1. trigonal Mg2Ti4CN (No. 164), C-site P, 1 out of 4: AM05 electronic DOS in a window of about ±0.4 eV centered on the Fermi energy 0.729 states/eV per atom
2. cubic TmHg (No. 221): HSE06 electronic DOS in a window of about ±0.2 eV centered on the Fermi energy 2.439 states/eV per atom, spin polarization near EF -83.57 %, maximum site-projected spin moment 1.530 μ_B
3. trigonal TaNb2CN2 (No. 156): r²SCAN+SOC electronic DOS in a window of about ±0.4 eV centered on the Fermi energy 0.299 states/eV per atom
4. triclinic In5Ga2As7 (No. 1), As-site Te (site 7 of 7), 1 out of 14: LDA (remark: doubtful: it includes the strain energy of another functional's geometry) substitution energy 0.35 eV
5. tetragonal YAgIn5 (No. 123), In-site Cd (12-fold site), 1 out of 20: r²SCAN a 4.822 Å, c-axis length 7.362 Å, ⟨d⟩ from the doped site to its 12 NNs 3.258 Å, change in average atomic volume -0.551 %
6. tetragonal Cu3AsSe4 (No. 121), Cu-site W (site 2 of 2), 1 out of 12: HSE06 electronic DOS in a window of about ±0.4 eV centered on the Fermi energy 0.276 states/eV per atom
7. Th3P4-type Pa3As4: HSE06 electronic DOS in a window of about ±0.4 eV centered on the Fermi energy 0.920 states/eV per atom
8. triclinic Ge5Si5C2 (No. 1), Si-site Ga (site 5 of 5), 1 out of 10: r²SCAN electronic DOS in a window of about ±0.4 eV centered on the Fermi energy 0.116 states/eV per atom
9. CN (Pnnm): HSE06 a 3.913 Å, cell length b 5.262 Å, c-axis length 2.357 Å; vs observed: a = 3.935 Å (single crystal, synchrotron single-crystal XRD, on the paper's own axes)
10. rhombohedral RhPtCu2 (No. 160), (11-20) surface plane, 4.0 Å slab: SOGGA (remark: doubtful: it includes the strain energy of another functional's geometry) E_surf 2.41 J/m²
11. tetragonal Hf2TiCrN4 (No. 119), Cr-site W, 1 out of 4: N12 (remark: doubtful) total spin moment ms of the cell 7.744 μ_B
12. monoclinic Sr2Nb2O7 (No. 12), neutral Sr-site vacancy, 33-atom supercell, elemental reference states: PBEsol E_form 10.52 eV
13. Na6TeSeH2 (Fm-3m): PBEsol+D3(BJ) hole effective mass (harmonic mean over directions) 0.888 m₀, modulus of rigidity (Hill average) 24.76 GPa, Young's modulus (Voigt–Reuss–Hill average) 58.94 GPa, highest zone-center phonon frequency of the computed cell 862.2 cm^-1, Na3TeH–Na3SeH mixing energy (Pm-3m endmembers as reference) 8.764 meV per atom, Voigt-Reuss-Hill Poisson ratio ν_VRH 0.190
14. cubic HfFeIrGa (No. 216): PET-OMat-S (machine-learned potential) modulus of rigidity (Hill average) 87.69 GPa, Young's modulus (Voigt–Reuss–Hill average) 228.1 GPa, C11 300.0 GPa, C12 135.7 GPa, C44 91.59 GPa, Voigt-Reuss-Hill Poisson ratio ν_VRH 0.300
15. cubic Cs2TcBr6 (No. 225): PBEsol formation enthalpy -1.17 eV per atom
16. Au2Sn3 (R-3c), Pt substituting for Au, 1 in 12: optB88-vdW electronic DOS in a window of about ±0.4 eV centered on the Fermi energy 0.451 states/eV per atom